First-principles data

Within r2SCAN+rVV10, MgSnO (magnesium tin oxide) in I4/mmm is found to have an average volume per atom of 17.1 Å³ per atom.
Within r2SCAN+rVV10, Au2WSiTe5 in P-1 is found to have an average volume per atom of 28.2 Å³ per atom.
Within r2SCAN+U, cupric hexafluorosilicate (CuSiF6) in P-1 is found to have an average volume per atom of 10.9 Å³ per atom.
Within DFT (r2SCAN), Ba2FeCo3As4 (barium iron cobalt arsenide) in Cm is found to have an average volume per atom of 20.5 Å³ per atom.
BiSb2Se5 in Pnnm was studied in r2SCAN+rVV10, where its average volume per atom equals 28.1 Å³ per atom.
Within r2SCAN+rVV10, AuCAs in Pm is found to have an average volume per atom of 16.3 Å³ per atom.
Ti2FeCoSi (titanium iron cobalt silicide) in Cm was studied in DFT (r2SCAN), where its average volume per atom equals 13.2 Å³ per atom.
Within DFT (r2SCAN), CaBe2N2 (calcium beryllium nitride) in I4/mcm is found to have an average volume per atom of 10.5 Å³ per atom. Measurements on it find a volume of 10.64 Å³/atom (diffraction).